Calculated properties

formula, space group, system, theory, remark, result, measured
PdBr2, C2/m, -, "r²SCAN+rVV10, harmonic", -, "lowest optical phonon at Γ (negative if imaginary) by r2SCAN 33 cm⁻¹; highest phonon at Γ without the LO shift by r2SCAN 249 cm⁻¹; lowest phonon among the waves that double the cell (negative if imaginary) by r2SCAN 11 cm⁻¹; most imaginary phonon (negative, or 0 if there is none) by r2SCAN 0 cm⁻¹; top of the phonon spectrum by r2SCAN 265 cm⁻¹; mean phonon frequency by r2SCAN 133 cm⁻¹", -
BC3, R-3m, -, rev-vdW-DF2, -, net magnetic moment 0.00 μB/atom, -
PbMo6S8, R-3, -, DFT-r2SCAN, -, formation energy -0.80 eV/atom, -
Be2NF, Pmmn, -, r²SCAN+rVV10, -, density 2.81 g/cm³; energy above competing phases 123 meV/atom; cohesive energy 5.35 eV/atom, -
K2SeBr6, Fm-3m, -, r²SCAN+rVV10, -, volume 30.9 Å³/atom, volume = 30.91 Å³/atom (diffraction)
BaCrS2, Cmcm, -, DFT-PBE, -, largest atomic moment 2.86 μB; magnetisation 0.00 T; lead of parallel spins over the best other order -348 meV per magnetic atom, -
Sr2SnS4, Ama2, -, HSEsol, -, volume 26.3 Å³/atom, volume = 26.61 Å³/atom (diffraction)
Sr3V2W2O12, P4/mmm, -, r²SCAN+U, -, largest atomic moment 1.13 μB; magnetisation 0.04 T; size of the spin polarisation at Fermi level 4 %; lead of parallel spins over the best other order -7 meV per magnetic atom, -
trüstedtite (Ni3Se4), -, -, DFT-r2SCAN, -, density 6.64 g/cm³; energy above competing phases -28 meV/atom; cohesive energy 3.81 eV/atom; states at Fermi level 0.51 per eV per atom, "density = 6.62 g/cm³ (trüstedite, calculated from X-ray cell)"
LiScBr3, P-6c2, -, HSEsol, -, volume 24.3 Å³/atom, -
alpha-HfNI, -, start: r²SCAN, GW (G0W0@r²SCAN), -, theoretical band gap 3.27 eV, -
AcTaO4, I41/a, -, DFT-r2SCAN, -, "strongest Raman line above 50 cm⁻¹ 836 cm⁻¹; scattering efficiency of the strongest Raman line above 50 cm⁻¹ 195.8 10⁻⁹ per cm and steradian; scattering efficiency of all the Raman lines above 50 cm⁻¹, longitudinal ones aside 649.8 10⁻⁹ per cm and steradian; share of the strongest Raman line in the area of all above 50 cm⁻¹, longitudinal ones aside 30 %; highest vibration at Γ, without the longitudinal shift 836 cm⁻¹", -
CaOs2P2, I4/mmm, -, r²SCAN+rVV10, -, formation energy -0.73 eV/atom, -
Ga4SnTe4Se, R3m, -, DFT-HSE06, -, theoretical band gap 0.79 eV, -
CaMnSn, P4/nmm, -, DFT-PBE, -, density 4.79 g/cm³; energy above competing phases 134 meV/atom; cohesive energy 3.30 eV/atom; states at Fermi level 0.09 per eV per atom, -
TiO2, I4/mmm, -, DFT-r2SCAN, -, density 1.77 g/cm³; energy above competing phases 137 meV/atom, TiO2 (phase not stated): density = 4.1 g/cm³
Fe5Ti3O12, P1, -, r²SCAN+U, the magnetic order is undecided, largest atomic moment 3.88 μB; magnetisation 0.22 T; lead of parallel spins over the best other order -42 meV per magnetic atom, -
EuCO3, R-3c, -, "r²SCAN+U, with Eu²⁺ and U = 5 eV", -, position of the lowest empty 4f level by r2SCAN+U 12.8 eV; position of the highest filled 4f level by r2SCAN+U 2.3 eV, -
CsRbZrI6, F-43m, -, r²SCAN+rVV10, -, volume 42.8 Å³/atom, -
Pd2Ga, Pnma, -, DFT-r2SCAN, -, bulk modulus 165 GPa, -
BaGdCuSe3, Cmcm, -, r²SCAN+rVV10, -, density 6.38 g/cm³; energy above competing phases -64 meV/atom; cohesive energy 4.96 eV/atom, -
HfIrAl, Pnma, -, "PBEsol, Reuss's bound at 300 K", -, Reuss bulk modulus at 300 K by PBEsol 171 GPa, -
PaUTi, P6_3/mmc, -, DFT-PBE, -, formation energy 0.00 eV/atom, -
Ca2CuO2Cl2, I4/mmm, -, DFT-HSE06, -, theoretical band gap 3.06 eV, "band gap = 2.0 eV (single crystal, 77 K, scanning tunnelling spectroscopy)"